ScLaGeO₅ [C2/c, monoclinic]
functional: r2SCAN
lattice constant a: 6.872 Å
lattice constant b: 9.302 Å
lattice constant c: 7.276 Å
density: 5.170 g/cm³
mean distance to the nearest neighbour: 1.879 Å
β of the conventional cell: 111.6 °

Sc2Se3 [C2/m]
functional: r2SCAN+D3(BJ)
remark: doubtful
mean electronic relative permittivity: 8.641
long-wavelength refractive index (mean over directions): 2.939

manganese gallium sulfide [I-4, tetragonal], -3% biaxial strain in the (001) plane
functional: MGGAC
calculated band gap: 2.62 eV
measured: unstrained MnGa2S4 (I-4): band gap = 3.47 eV (single crystal, in the basal plane, spectroscopic ellipsometry)

PtTiGe [P-6m2, hexagonal]
functional: LDA
volume: 14.8 Å³/atom

Nb2RhNiCu2Al2 [P-4m2]
functional: r2SCAN
density of states within about 0.2 eV of the Fermi level: 0.387 states/eV per atom

Mg2CoSn [P63/mmc], +1% uniaxial strain along [11-20]
functional: HSE06
density of states within about 0.2 eV of the Fermi level: 0.400 states/eV per atom
energy relative to the unstrained cell: 0.549 meV/atom
uniaxial stress, positive in tension: 1.044 GPa

TaTiK₂O₆ [Fm-3m, cubic]
functional: PBEsol
volume: 12.3 Å³/atom

elpasolite AlNaRb₂F₆
functional: mBJ
electron effective mass: 0.58 m_e